r²SCAN run on RuO2 (space group P42/mnm), shear strain of +3.6% between the [110] and [001] directions finished: resistivity at 300 K = 33.4 μΩ cm [experimental value: unstrained RuO2 (rutile, P42/mnm): resistivity 35 μΩ cm (single crystal, 295 K)]